DFT results

monoclinic BaSrH3Br [No. 12] was studied in HSE06+BSE, where its refractive index at 589 nm with excitons equals 2.247.

monoclinic Pb4Mg2S3Se3 [No. 12] was studied in WC (remark: doubtful), where its mean electron mass equals 0.21 m_e.

Within PBEsol, monoclinic KBaGaO3 [No. 12] is found to have a volume of 18.7 Å³/atom.

tetragonal Ca2Mg3La [No. 123] was studied in SevenNet-0 (machine-learned potential), where its shear modulus (Hill average) equals 10.34 GPa, its Young's modulus (Hill average) equals 27.45 GPa, its elastic constant C11 equals 33.54 GPa, its elastic constant C12 equals 23.16 GPa, its elastic constant C13 equals 22.49 GPa and its elastic constant C33 equals 34.80 GPa.

orthorhombic SiC [No. 24] (under an applied pressure of 20 GPa) was studied in HSE06, where its volume equals 10.0 Å³/atom. As measured, SiC (R3m) at ambient pressure has a volume of 10.36 Å³/atom (diffraction).

rhombohedral CdHg2Zn2O5 [No. 160] was studied in HSE06 (remark: doubtful: it includes the strain energy of another functional's geometry), where its energy of formation equals -0.80 eV/atom.

Within MACE-MPA-0 (machine-learned potential), tetragonal HfAu [No. 129] (cell parameters taken from TaAu) (remark: without LO-TO splitting) is found to have a top optical phonon of 180 cm-1.

trigonal Al2B2P3As [No. 156] was studied in PBEsol, where its energy of formation equals -0.14 eV/atom.

orthorhombic MoW3Ir2Ni2 [No. 42] was studied in LDA (remark: doubtful: it includes the strain energy of another functional's geometry), where its energy of mixing from Mo2IrNi and W2IrNi in the Pmmm structure equals -2.060 meV/atom.

orthorhombic Ba2Zn4AlGaCd2 [No. 38] was studied in PBEsol, where its lowest optical phonon at the zone centre (negative if imaginary) equals 40.96 cm⁻¹.

cubic In4Au4BiSb3 [No. 215] (cell parameters taken from In4Ni4BiSb3) was studied in HSE06, where its calculated band gap equals 0.00 eV.

tetragonal Ti2CoAl3 [No. 123] (cell parameters taken from Mn2CoAl3) was studied in MACE-MPA-0 (machine-learned potential), where its lowest optical phonon at the zone centre (negative if imaginary) equals 180.4 cm⁻¹.

Within PBEsol, tetragonal MoNi2Zn [No. 123] is found to have a volume of 12.1 Å³/atom.

tetragonal RbCrSe2 [No. 119] was studied in PBEsol (remark: without LO-TO splitting), where its top optical phonon equals 266 cm-1.

Within LDA, rhombohedral Ga3B2As5 [No. 160] is found to have a volume of 18.5 Å³/atom.

Within PBEsol, orthorhombic Mg2ZnO3 [No. 71] is found to have a lowest optical phonon at the zone centre (negative if imaginary) of 158.5 cm⁻¹, a mean lattice thermal conductivity at 300 K of 16.60 W/(m K) and a mean lattice thermal conductivity at 300 K with a single isotope of each element of 17.00 W/(m K).

Within r2SCAN, tetragonal Hf2NbAl [No. 123] is found to have a volume of 19.3 Å³/atom.

rhombohedral CaGeF6 [No. 166] was studied in LDA, where its calculated smallest direct gap equals 5.439 eV.

Within LDA, triclinic MgZn3Si4As8 [No. 1] is found to have a calculated band gap of 0.96 eV.

triclinic AuCdGaTe3 [No. 1] was studied in MACE-MPA-0 (machine-learned potential), where its volume equals 33.1 Å³/atom.

Within PBEsol, tetragonal SrTiPd2Al [No. 119] is found to have a phonon-limited resistivity at 300 K of 107.9 μΩ cm.

monoclinic ScIn2S4Br [No. 12] (cell parameters taken from ScBi2S4Br) was studied in HSE06 (remark: without LO-TO splitting), where its top optical phonon equals 306 cm-1.

monoclinic In2AlGaN3As [No. 8] was studied in LDA (remark: doubtful: it includes the strain energy of another functional's geometry), where its energy of formation equals -0.36 eV/atom.

monoclinic Cu2ZnSiO4 [No. 12] was studied in HSE06, where its mean electron mass equals 0.52 m_e.

tetragonal NbRuCo2 [No. 123] (applied [001]–[110] shear of +4.5%) was studied in HSE06, where its calculated band gap equals 0.00 eV.

Within r2SCAN, tetragonal Zr3CuZn2 [No. 123] is found to have a density of states within about 0.2 eV of the Fermi level of 0.835 states/eV per atom.

cubic Cs2PdCl6 [No. 225] was studied in PBEsol, where its shear modulus (Hill average) equals 6.68 GPa, its Young's modulus (Hill average) equals 16.85 GPa, its elastic constant C11 equals 18.86 GPa, its elastic constant C12 equals 8.23 GPa and its elastic constant C44 equals 7.78 GPa.

Within LDA, orthorhombic Ag2PbS3 [No. 36] is found to have an energy of formation of -0.16 eV/atom.

cubic CeHg [No. 221] was studied in PBEsol, where its density of states within about 0.4 eV of the Fermi level equals 4.453 states/eV per atom, its spin polarisation near the Fermi level equals 67.90 % and its largest spin moment on one atom equals 0.990 μB.

Within HSE06, TiIrZn2 [F-43m] (remark: doubtful: it includes the strain energy of another functional's geometry) is found to have an energy of formation of -0.48 eV/atom.

hexagonal NaAgF2 [No. 194] was studied in PBEsol+D3(BJ), where its energy of formation equals -1.78 eV/atom.

HfSn2Se6 [R-3] was studied in rev-vdW-DF2, where its calculated band gap equals 0.00 eV.